Compound & Symmetry & Case & experiment & Theory & Remark & Result \\
\hline
Ba2Cu2BiS5 & C2/m & (010) surface, 4.0 Å film & - & optB88-vdW & - & density of states N(E) averaged over approximately EF ± 0.2 eV 0.497 states/eV per atom \\
NbMo3 & Immm & - & - & PBEsol & - & volume 15.8 A^3/atom \\
ordered AlAs0.5Sb0.5 & Fdd2 & - & - & evGW@r²SCAN & - & calculated energy band gap 1.83 eV \\
ordered Mg2In2.5Ga0.5 & P4/mmm & - & - & PET-OMat-S (machine-learned potential) & - & ΔEf -0.07 eV atom⁻¹ \\
In2Al3N5 & C2 & neutral N vacancy (next to 3 Al and 1 In), 30-atom cell, from the pure elements & - & PBEsol & - & formation energy E_f 4.22 eV \\
Mg2YPd5 & I4/mmm & neutral vacancy on the Pd sublattice (VPd) (next to 4 Mg, 6 Pd and 2 Y), relative to the pure elements, supercell of 32 atoms & - & PET-OMat-S (machine-learned potential) & - & formation energy E_f 1.65 eV \\
rock-salt GaTe & Fm-3m & (001) surface, 17.4 Å film & - & vdW-DF-cx & - & density of states N(E) averaged over approximately EF ± 0.2 eV 0.391 states/eV per atom \\
Ti4Al7Ge & C2 & middle pair & - & PBEsol & - & density of states N(E) averaged over approximately EF ± 0.4 eV 0.499 states/eV per atom; energy of the pair relative to the two isolated defects 0.077 eV \\
SrFeN2 & Cmce & - & - & optPBE-vdW & - & density of states N(E) averaged over approximately EF ± 0.4 eV 0.666 states/eV per atom \\
Fe5Pt2PdNi2(110) surface & P4/mmm & thickness t = 7.4 Å & - & HSE06 & - & calculated energy band gap 0.00 eV \\
Ag6Zn6Sn & C2/m & Mg-for-Zn substitution (MgZn) (site 1 of 2), 1/12 substitution & - & HSE06 & - & density of states N(E) averaged over approximately EF ± 0.4 eV 0.228 states/eV per atom \\
monoclinic Cu2SiS3 & Cc & Sn-for-Si substitution (SnSi), 1/6 substitution & undoped Cu2SiS3 (Cc): band gap = 2.56 eV (powder) & DD-RSH-CAM & - & calculated largest gap near EF 2.332 eV; calculated highest occupied to lowest unoccupied eigenvalue gap 2.332 eV \\
In5AlAs6(10-10) surface & P31m & thickness t = 19.1 Å & - & N12-SX & - & E_vac − E_CBM 3.79 eV \\
lanthanum ferrite & R-3c & - & LaFeO3 (orthorhombic perovskite, Pnma): ordered moment = 3.9 μB (for Fe) & LDA+SOC & - & density of states N(E) averaged over approximately EF ± 0.2 eV 0.633 states/eV per atom; largest on-site spin moment 2.311 μ_B; maximum magnitude of the site-projected orbital moment 0.063 μ_B \\
Ti4CuAl5 & P3m1 & Zn substituting for Al (site 4 of 5), 1 in 20 & - & LDA & doubtful: it includes the strain energy of another functional's geometry & energy of substitution 0.46 eV \\
MgCd2Zn2O5 & I-4m2 & Hg-for-Zn substitution (HgZn), 1/10 substitution & - & MACE-MPA-0 (machine-learned potential) & - & energy of substitution 2.53 eV \\
CaY2Te3 & P-3m1 & I-for-Te substitution (ITe) (next to 3 Ca and 3 Y), 1/27 substitution & - & HSE06 & - & density of states N(E) averaged over approximately EF ± 0.4 eV 0.333 states/eV per atom \\
Pd7GaAs2(100) surface & I4/mmm & thickness t = 7.9 Å & - & PBEsol & - & workfunction 4.68 eV \\
TiW2AlC2 & P63/mmc & Si-for-Al substitution (SiAl), 1/8 substitution & - & PBEsol & - & energy of substitution 0.54 eV \\
TaPd6Al & P4/mmm & Ag-for-Pd substitution (AgPd) (next to 4 Al and 8 Pd), 1/24 substitution & - & HISS & - & density of states N(E) averaged over approximately EF ± 0.4 eV 0.250 states/eV per atom \\
RuSn4(110) surface & Ccce & thickness t = 10.9 Å & - & PBEsol & - & surface energy γ 0.88 J m⁻² \\
CsK2CdF5 & Immm & - & - & DD-r²SCANH & - & calculated energy band gap 9.56 eV \\
Zr4CO & Pnc2 & neutral O self-interstitial (O_i), periodic cell with 24 atoms & - & MS-PBEl & - & density of states N(E) averaged over approximately EF ± 0.4 eV 0.627 states/eV per atom \\
MgLaCu & P-62m & neutral vacancy on the Cu sublattice (VCu) (9-fold site), periodic cell with 27 atoms & - & vdW-DF-cx & - & density of states N(E) averaged over approximately EF ± 0.4 eV 0.934 states/eV per atom \\